Calculated properties

## TiNb$_{11}$ (space group Cmmm, orthorhombic)
DFT-HSE06 results
computed band gap: 0.00 eV

## C$_{4}$H$_{6}$N$_{4}$O$_{3}$S$_{2}$ (space group P$\bar{1}$, triclinic), at a pressure of 3 GPa
MACE-MPA-0+D3(BJ) (machine-learned potential) results
volume: 9.8 Å³/atom
lab value: C4H6N4O3S2 (P-1) at ambient pressure: volume = 10.81 Å³/atom (100 K, diffraction)

## NbSnPtTe$_{6}$ (space group R3, rhombohedral), +2% equibiaxial strain in (0001), other strain components zero
optB88-vdW results
computed band gap: 0.00 eV

## ordered GeSe$_{0.5}$Te$_{0.5}$ (space group Pmn2$_{1}$, orthorhombic), biaxial ε$_{∥}$ = -1.2%, (010) plane
GW (G0W0 from HSE06) results
computed smallest direct gap: 0.950 eV